Calculated properties

formula; space group; case; method; remark; result; observed
AuBO2; No. 69; -; HSE12s; -; lowest q = 0 optical phonon frequency ν_opt (minus sign if imaginary) 87.46 1/cm; -
IrCo2Al2Ga; No. 139; -; GGA-PBEsol; -; formation energy per atom -0.58 eV/atom; -
HfCuGa; No. 187; -; SevenNet-l3i5 (machine-learned potential); without LO-TO splitting; highest phonon wavenumber at q = 0 (without LO–TO splitting) 240 1/cm; -
AgGaSe2O8; No. 12; -3% biaxial strain in the (001) plane, other dimensions held; GGA-PBEsol; without LO-TO splitting; highest phonon wavenumber at q = 0 (without LO–TO splitting) 931 1/cm; -
Zr2Ti2Se3S5; No. 8; -; HSE06+D3(BJ); -; mean atomic volume 20.5 Å³ per atom; -
Nb2Mn3Sn; No. 166; -; DFT-LDA; -; "D(E) averaged from about 0.2 eV below to about 0.2 eV above EF 1.184 states/eV per atom; spin polarisation in the vicinity of the Fermi level 58.12 %; largest atomic spin magnetic moment 1.198 Bohr magnetons"; -
Hf6CuAg5; Cmm2; -; r²SCAN; -; formation energy per atom -0.10 eV/atom; -
InGaS2Se; No. 36; -1.5% uniaxial strain along [010]; r2SCAN+D3(BJ); -; lowest q = 0 optical phonon frequency ν_opt (minus sign if imaginary) 41.16 1/cm; -
Y2AlInBr8; P-1; -; optB86b-vdW; doubtful: it includes the strain energy of another functional's geometry; formation energy per atom -1.66 eV/atom; -
GaAl3N2Sb2; No. 115; -; GGA-PBEsol; -; mean atomic volume 17.9 Å³ per atom; -
Sr2HfSe4; No. 139; -; SevenNet-l3i5 (machine-learned potential); -; lowest q = 0 optical phonon frequency ν_opt (minus sign if imaginary) -41.36 1/cm; -
SrNiSi2; No. 12; -; HSE; -; mean atomic volume 18.9 Å³ per atom; -
Ti3S3Se2Te; No. 156; -; DFT-LDA; doubtful: it includes the strain energy of another functional's geometry; formation energy per atom -1.20 eV/atom; -
TiHfS2Se2; P-3m1; at 6 GPa; r2SCAN+D3(BJ); without LO-TO splitting; highest phonon wavenumber at q = 0 (without LO–TO splitting) 359 1/cm; -
La2O2Te; I4/mmm; +0.75% uniaxial strain along [110]; HSE; -; calculated Eg^dir 3.053 eV; -
MoN; No. 160; -; GGA-PBEsol; -; room-temperature resistivity 19.0 μΩ-cm; -
PbFCl-type LaSeF; P4/nmm; -; PET-MAD-S 1.6 (machine-learned potential); without LO-TO splitting; highest phonon wavenumber at q = 0 (without LO–TO splitting) 284 1/cm; -
BaCa4Cd; No. 123; +3% biaxial strain in the (001) plane, other dimensions held; GGA-PBEsol; -; "D(E) averaged from about 0.2 eV below to about 0.2 eV above EF 1.122 states/eV per atom; strain-induced change in total energy 8.843 meV/atom; average in-plane stress (tensile positive) 1.170 GPa"; -
cubic TiC; -; -1% uniaxial strain along [111]; DFT-LDA; -; mean atomic volume 9.6 Å³ per atom; unstrained TiC (Fm-3m): volume = 10.13 Å³/atom (diffraction)
CsRb5Au2Br4; No. 12; -1% biaxial strain in the (001) plane; BEEF-vdW; -; "strain-induced change in total energy 0.503 meV/atom; average in-plane stress (tensile positive) -0.151 GPa"; -
MgSnN2; No. 122; -; PET-OMat-S (machine-learned potential); -; "stiffness matrix element C44 93.35 GPa; Voigt-Reuss-Hill Poisson ratio ν_VRH 0.274; polycrystalline P-wave velocity 6.398 km/s; vt (polycrystal) 3.568 km/s; elastic-constant Debye temperature TD 486.4 K"; -
Mn2FeIn; No. 123; -; HSE; doubtful: this method may have relaxed the cell to another structure than the given one; "stiffness matrix element C13 67.06 GPa; stiffness matrix element C33 131.0 GPa; stiffness matrix element C44 65.33 GPa; largest atomic spin magnetic moment 4.239 Bohr magnetons"; -
VSSe; No. 156; -; HSE06+D3(BJ); -; largest atomic spin magnetic moment 1.119 Bohr magnetons; -
CoSb2-type RhP2; -; -; r²SCAN; -; formation energy per atom -0.44 eV/atom; -
Sr6As3I2Cl; No. 12; -; GGA-PBEsol; -; compression modulus 30 GPa; -
VNb2CN2; No. 139; -; PET-MAD-S 1.6 (machine-learned potential); without LO-TO splitting; highest phonon wavenumber at q = 0 (without LO–TO splitting) 786 1/cm; -
Hf2ZrPb3; No. 65; -; PET-OMat-S (machine-learned potential); -; lowest q = 0 optical phonon frequency ν_opt (minus sign if imaginary) 53.06 1/cm; -
NaYIn2Cl6; No. 146; -; GGA-PBEsol; without LO-TO splitting; highest phonon wavenumber at q = 0 (without LO–TO splitting) 269 1/cm; -
SrPb3S4; Pm-3m; -; GGA-PBEsol; -; compression modulus 59 GPa; -
UNI; P4/nmm; -; LDA+U; -; calculated bandgap 0.88 eV; -
ZrHfNbN3; No. 156; -0.75% biaxial strain in the (0001) plane; DFT-LDA; -; "D(E) averaged from about 0.2 eV below to about 0.2 eV above EF 0.337 states/eV per atom; strain-induced change in total energy 2.082 meV/atom; average in-plane stress (tensile positive) -3.783 GPa"; -
BaSrCdCl6; No. 44; -; r²SCAN; -; formation energy per atom -2.29 eV/atom; -